First-principles data

Formula; Space group; System; Functional; Remark; Result; measured
Cd2Hg2SeS2Te; Pm; +2% uniaxial strain along [010]; r²SCAN; -; "strain energy 1.503 meV per atom; uniaxial normal stress (compression negative) 0.836 GPa"; -
SrCdZn2In; Imm2; -; MACE-MPA-0 (machine-learned potential); -; V/N 24.5 Å3/atom; -
MnAl5; P-62m; (0001) biaxial strain, ε∥ = +1.5%, ε⊥ = 0; MN12-SX; -; calculated band gap 0.00 eV; -
Ag3SO4F; P-43m; -; r²SCAN; -; V/N 13.8 Å3/atom; -
Mo3Rh2Co; P-6m2; -; HSE06; doubtful; V/N 14.1 Å3/atom; -
Ta2FeCoCu4; Cmmm; -; EAM (force field); -; "Hill-averaged shear modulus GH 52.53 GPa; E_VRH 141.9 GPa; Poisson's ratio (Voigt–Reuss–Hill average) 0.350; longitudinal wave speed cL in a polycrystal 4.348 km/s; transverse acoustic velocity vT in polycrystalline form 2.088 km/s; Debye temperature ΘD from the average sound velocity 300.4 K"; -
ScAl3N4; Amm2; +1% biaxial strain in the (010) plane; PBEsol; -; "strain energy 2.351 meV per atom; average in-plane stress (tensile positive) 3.413 GPa"; -
MnTiF6; R-3; fixed MnNiF6 cell; PBEsol; -; magnetization M 0.62 μ_B/atom; -
Ca6S5; C2/m; -; r²SCAN; -; "a 6.955 Å; cell length b 12.05 Å; lattice parameter c 6.956 Å; ρ 2.423 g cm⁻³; avg. NN distance rNN 2.840 Å; angle between the a and c axes of the conventional cell 109.5 °"; -
Na2Bi2O2SSe; P4mm; -0.75% [001] uniaxial strain; r²SCAN; -; "a 4.046 Å; lattice parameter c 9.325 Å; ρ 6.604 g cm⁻³; avg. NN distance rNN 2.532 Å; shortest center-to-vertex distance in the Na coordination polyhedron 2.690 Å; longest Na bond length in the first coordination shell 2.861 Å"; -
red ZnP2; -; (001) biaxial strain, ε∥ = +3%, ε⊥ = 0; TASK; -; calculated minimum direct band gap 2.012 eV; unstrained ZnP2 (P43212): smallest direct gap 2.46 eV (at an unstated temperature)
InAl7N5AsP2; Pm; -; PBEsol; -; lowest zone-centre optic mode frequency (negative when imaginary) 67.81 cm^-1; -
MoMn4; I4/m; -; PBEsol; -; V/N 11.6 Å3/atom; -
Ta2W2Nb; I4mm; -; PBEsol; -; electron-phonon resistivity at 300 K 8.7 μΩ-cm; -
HfTiN2S; I4mm; (001) biaxial strain, ε∥ = +1%, ε⊥ = 0; PBEsol; without LO-TO splitting; ω_max(Γ) 653 cm^-1; -
BaZnGa2Al; I-4m2; -; HSE06; -; mean density of states in a window of roughly ±0.2 eV centred on EF 0.277 states/eV per atom; -
RuSe2; Pa-3; -; HSE06; -; calculated band gap 1.29 eV; optical gap 1.0 eV (298 K)
MgZn3O4; P3m1; -; PBEsol; -; V/N 11.8 Å3/atom; -
Sr2ScO4; I4/mmm; -; HSE12s; -; lowest zone-centre optic mode frequency (negative when imaginary) 72.27 cm^-1; -
Mg4IrNiIn2; P-6m2; -; PBEsol; -; lowest zone-centre optic mode frequency (negative when imaginary) 65.50 cm^-1; -
TiNb2; Cmmm; -; r²SCAN; -; "ρ 7.320 g cm⁻³; avg. NN distance rNN 2.808 Å; a 4.628 Å; cell length b 14.01 Å; lattice parameter c 3.269 Å; average distance from the Ti site to its 8 nearest neighbors 2.863 Å"; -
Ta2SbAsO10; P-4; -; r²SCAN; -; "maximum zone-centre vibrational frequency of the computational cell 948.9 cm^-1; energy relative to the composition-weighted average of TaAsO5 and TaSbO5 in their P4/n forms 19.87 meV per atom"; -
Mg2Hg4Se5S; Cm; -; BEEF-vdW; -; calculated band gap 0.30 eV; -
RhSn2; Fm-3m; biaxial ε∥ = -2%, (001) plane; HSE06; -; lowest zone-centre optic mode frequency (negative when imaginary) 134.8 cm^-1; -